DFT results

RhPd$_{2}$AgIn$_{4}$ (space group R-3m, no. 166)
functional: DFT-r2SCAN
rhodium 4d occupation number per atom: 8.6
occupied Rh 4d band centre relative to E$_{F}$: -2.31 eV
palladium 4d occupation number per atom: 9.4
occupied Pd 4d band centre relative to E$_{F}$: -3.39 eV
silver 4d occupation number per atom: 9.8
occupied Ag 4d band centre relative to E$_{F}$: -5.76 eV

VNiGa (space group I4mm, no. 107)
functional: DFT-r2SCAN
interband ε$_{2}$ at 0.5 eV: 42
interband ε$_{2}$ at 0.75 eV: 39
interband ε$_{2}$ at 1 eV: 31
interband ε$_{2}$ at 1.25 eV: 28
interband ε$_{2}$ at 1.5 eV: 24
interband ε$_{2}$ at 2 eV: 23

BaRhF$_{6}$ (barium hexafluoridorhodate(IV)) (space group R-3, no. 148)
functional: DFT-r2SCAN
site-resolved magnetic moment (Rh): 0.58 μ_B

PrRu2Ge2 (space group I4/mmm, tetragonal)
functional: DFT-r2SCAN
N(E$_{F}$): 0.41 per eV per atom

CaLa$_{6}$Sc (space group P4/mmm, no. 123)
functional: DFT-r2SCAN
V/N: 37.4 A^3/atom

KCaPuCl6 (space group P-31c)
functional: r2SCAN+U
occupied Cl 3p band center relative to the valence band maximum: -2.71 eV

MgSi (space group Pnma, no. 62)
functional: DFT-r2SCAN
avg. Bader charge (Mg): 1.58 e
avg. Bader charge (Si): -1.58 e

Al$_{2}$BiAs (space group I-42d, no. 122)
functional: r2SCAN+SOC
VB split-off energy: 1.27 eV
valence-band spin splitting: 0.00 meV
spin-splitting parameter α of the valence band: 0.15 eV Å
spin-orbit-induced spin splitting in the conduction band: 0.00 meV

Mg3Pd2Pt2 (space group C2/m)
functional: DFT-r2SCAN
palladium 4d occupation number per atom: 9.6
occupied Pd 4d band centre relative to E$_{F}$: -3.03 eV
platinum 5d occupation number per atom: 9.4
occupied Pt 5d band centre relative to E$_{F}$: -2.90 eV

C$_{6}$H$_{4}$Cl$_{2}$N$_{2}$Ni (space group Pnma, no. 62)
functional: r2SCAN+rVV10
V/N: 12.7 A^3/atom
measured: volume 13.18 Å³/atom (298 K, diffraction)

Mg$_{2}$ZrZn (space group Pmmm, no. 47)
functional: DFT-r2SCAN
average QTAIM atomic volume of Mg: 7.7 Å^3
average QTAIM atomic volume of Zr: 27.1 Å^3
average QTAIM atomic volume of Zn: 31.0 Å^3

CsCeReN4 (space group P21/m, monoclinic)
functional: DFT-r2SCAN
m$_{e}$*: 26.00 m_e

LiY$_{4}$S$_{5}$ (space group I4/m, no. 87)
functional: DFT-r2SCAN
Y 4d contribution to N(E$_{F}$) in states per eV per Y atom: 0.61
S 3p contribution to N(E$_{F}$) in states per eV per S atom: 0.057

Hf$_{6}$IrTe$_{2}$ (space group P-62m, no. 189)
functional: DFT-r2SCAN
remark: metallic, and in good metals electrons carry most of the heat
bulk-to-shear modulus ratio: 2.12
longitudinal speed of sound: 4.07 km/s
transverse elastic wave velocity v$_{t}$: 2.19 km/s
average acoustic velocity: 2.45 km/s
T$_{Debye}$: 264 K
minimum lattice thermal conductivity κ$_{min}$: 0.62 W m-1 K-1

MnAu3 (space group Pmmn)
functional: DFT-r2SCAN
calculated band gap with SOC: 0.00 eV

C$_{8}$H$_{4}$MnO$_{4}$ (space group P2/c, no. 13)
functional: r2SCAN+SOC
magnetocrystalline anisotropy energy per unit volume: 0.071 MJ/m³
magnetocrystalline anisotropy energy: 0.076 meV per magnetic atom

TiTaSe (space group P4/nmm, no. 129)
functional: r2SCAN+rVV10
shear modulus: 48.6 GPa
tensile modulus: 119 GPa
transverse contraction ratio: 0.23
crystallographic density D$_{x}$: 9.21 g/cc
K: 57.7 GPa
universal anisotropy: 2.5

Cu$_{2}$HfGa (space group Fm-3m, no. 225)
functional: DFT-r2SCAN
plasma frequency: 5.97 eV
Fermi-surface rms average of v$_{F}$: 8.61 ×10⁵ m/s
product of resistivity and mean free path: 11.9 ×10⁻¹⁶ Ω m²

La$_{2}$Rh$_{3}$PdIn$_{2}$ (space group P3m1, no. 156)
functional: DFT-r2SCAN
single-crystal elastic constant C11: 130 GPa
single-crystal elastic constant C12: 70.2 GPa
single-crystal elastic constant C13: 56.3 GPa
single-crystal elastic constant C33: 98.3 GPa
single-crystal elastic constant C44: 26.1 GPa
single-crystal elastic constant C14: 2.1 GPa

Ni$_{5}$CuGa$_{4}$ (space group P4/mmm, no. 123)
functional: DFT-r2SCAN
V/N: 11.7 A^3/atom

CuInZrSeS2 (space group Cmcm)
functional: DFT-r2SCAN
avg. Bader charge (Cu): 0.38 e
avg. Bader charge (In): 0.75 e
avg. Bader charge (Zr): 2.09 e
avg. Bader charge (Se): -0.98 e
avg. Bader charge (S): -1.12 e

Zr$_{2}$Co$_{3}$Al (space group P6$_{3}$/mmc, no. 194)
functional: DFT-r2SCAN
real part of the relative permittivity at 633 nm: -2.3
ε$_{2}$ at 633 nm: 28

Y2NbC2 (space group C2/c)
functional: DFT-r2SCAN
λ at the reflectance dip: 540 nm
dip reflectance: 32 %

LaFeRhSi$_{2}$ (space group I-4m2, no. 119)
functional: DFT-r2SCAN
average iron spin moment with its induced spin polarisation included: 1.58 μ_B

Na3In2(PO4)3 (space group C2/c)
functional: r2SCAN shifted to the HSE06 gap
principal refractive index at 589 nm (axis inclined 35° to c): 1.64
refractive index at 589 nm for light polarized along b: 1.65
refractive index at 589 nm in a direction 11° from the a axis: 1.66

HfNbCu$_{2}$Sn$_{4}$ (space group P4mm, no. 99)
functional: DFT-r2SCAN
V/N: 19.2 A^3/atom

Pb7Bi4Se13 (space group C2/m)
functional: r2SCAN+rVV10
m$_{e}$*: 0.19 m_e

CsZnPS$_{4}$ (space group P2$_{1}$/m, no. 11)
functional: r2SCAN+rVV10 shifted to the HSE06 gap
refractive index at 589 nm for light polarized along b: 2.05
refractive index along c* at a wavelength of 589 nm: 2.06
refractive index along the a axis at 589 nm: 2.22

Ti$_{4}$N (space group Pm-3m, no. 221)
functional: DFT-r2SCAN
V$_{zz}$(N): 0.00 ×10²¹ V/m²

La$_{8}$Ag$_{2}$Au (space group C2/m, no. 12)
functional: DFT-r2SCAN
V/N: 31.9 A^3/atom

RhAs$_{2}$O$_{6}$ (space group C2/m, no. 12)
functional: DFT-r2SCAN
oxygen 2p occupation number per atom: 4.8
occupied O 2p band center relative to the valence band maximum: -5.25 eV

Bi$_{5}$Ir$_{2}$O$_{12}$ (space group C2/m, no. 12)
functional: DFT-r2SCAN
bulk-to-shear modulus ratio: 2.51
longitudinal speed of sound: 4.34 km/s
transverse elastic wave velocity v$_{t}$: 2.22 km/s
average acoustic velocity: 2.48 km/s
T$_{Debye}$: 303 K
minimum lattice thermal conductivity κ$_{min}$: 0.82 W m-1 K-1